Task: estimate the r²SCAN result for Pb₂Si (P3m1).
Answer: formation energy per atom 0.37 eV per atom

Q: What does GGA-PBEsol give for La2O2Te (P-3m1)?
A: The cell volume per atom is 21.8 Å³ per atom.
As measured, La2O2Te (I4/mmm) has a volume of 22.26 Å³/atom (diffraction).